Computed values

We ran PBEsol on HfGeO4 (space group P-4m2) (remark: without LO-TO splitting) and found that its top zone-centre optical mode is 739 cm^-1.
We ran MACE-MPA-0 (machine-learned potential) on intermetallic FeCoNi (space group #38) (remark: without LO-TO splitting) and found that its top zone-centre optical mode is 245 cm^-1.
We ran SevenNet-0+D3(BJ) (machine-learned potential) on magnesium tin oxide (Mg₂Sn₃O₅) (space group #160) (remark: without LO-TO splitting) and found that its top zone-centre optical mode is 529 cm^-1.
When intermetallic Au₂Pb (space group #227) (+3.6% equibiaxial strain in (110), other strain components zero) is calculated with PBEsol (remark: without LO-TO splitting), the top zone-centre optical mode is 154 cm^-1.
When MnP4 (space group I4/mmm) (started as I4/mmm) is calculated with PET-OMat-S (machine-learned potential) (remark: not the ground state; without LO-TO splitting), the top zone-centre optical mode is 450 cm^-1.
We ran PET-OMAD-S (machine-learned potential) on calcium yttrium indium telluride (Ca₂YInTe₅) (space group #4) (remark: without LO-TO splitting) and found that its top zone-centre optical mode is 212 cm^-1.
We ran PET-MAD-S 1.6 (machine-learned potential) on yttrium scandium aluminum nitride (Y₂Sc₅AlN₈) (space group #123) (remark: without LO-TO splitting) and found that its top zone-centre optical mode is 645 cm^-1.
When Ag2S (space group Cmcm) is calculated with PBEsol (remark: without LO-TO splitting), the top zone-centre optical mode is 293 cm^-1.
When C₄Si₃Sn (space group #215) (uniaxially strained by +0.8% along [111]) is calculated with LDA (remark: without LO-TO splitting), the top zone-centre optical mode is 796 cm^-1.
We ran GFN1-xTB (tight binding) on In4AsN3 (space group P-43m) (+2.25% uniaxial strain along [111]) (remark: without LO-TO splitting) and found that its top zone-centre optical mode is 413 cm^-1.
When HfZr3O8 (space group C222) is calculated with LDA (remark: without LO-TO splitting), the top zone-centre optical mode is 808 cm^-1.
When orthorhombic perovskite barium metatitanate (+2.4% equibiaxial strain in (100), other strain components zero) is calculated with rigid-ion Morse (force field) (remark: doubtful; without LO-TO splitting), the top zone-centre optical mode is 611 cm^-1. In the lab, unstrained BaTiO3 (Amm2) shows a highest zone-centre phonon of 532 cm⁻¹ (Raman scattering).
We ran LDA on Ba2HfZrO6 (space group Fm-3m) (remark: without LO-TO splitting) and found that its top zone-centre optical mode is 825 cm^-1.
We ran PBE on barium strontium hafnium oxide (BaSrHf₂O₆) (space group #123) (remark: without LO-TO splitting) and found that its top zone-centre optical mode is 752 cm^-1.
When Sc4YN5 (space group R-3m) is calculated with SevenNet-l3i5+D3(BJ) (machine-learned potential) (remark: without LO-TO splitting), the top zone-centre optical mode is 676 cm^-1.
When CdPbSSe (space group #25) is calculated with LDA (remark: without LO-TO splitting), the top zone-centre optical mode is 244 cm^-1.
We ran LAK on rock-salt scandium monosulphide (remark: without LO-TO splitting) and found that its top zone-centre optical mode is 317 cm^-1.
We ran PET-OMat-S (machine-learned potential) on zirconium niobium nitride (ZrNb₇N₈) (space group #10) (remark: without LO-TO splitting) and found that its top zone-centre optical mode is 571 cm^-1.
When intermetallic RuPdAl₂ (space group #123) is calculated with LDA (remark: without LO-TO splitting), the top zone-centre optical mode is 400 cm^-1.
When beryllium bismuth bromide (Be₂BiBr) (space group #156) is calculated with PBE+D3(BJ) (remark: without LO-TO splitting), the top zone-centre optical mode is 484 cm^-1.
We ran SevenNet-0 (machine-learned potential) on Al₃AsP₂ (space group #156) (uniaxially strained by +1.5% along [0001]) (remark: without LO-TO splitting) and found that its top zone-centre optical mode is 395 cm^-1.
We ran PET-MAD-S 1.6 (machine-learned potential) on LiScN2I2 (space group P21/c) (remark: without LO-TO splitting) and found that its top zone-centre optical mode is 1885 cm^-1.
When titanium disulphide (TiS₂) (space group #164) is calculated with r²SCAN+rVV10 (remark: without LO-TO splitting), the top zone-centre optical mode is 380 cm^-1.
When 2H-tungsten(IV) selenide is calculated with optB88-vdW (remark: without LO-TO splitting), the top zone-centre optical mode is 290 cm^-1. Experiment gives it a highest zone-centre phonon of 310 cm⁻¹ (resonant Raman scattering).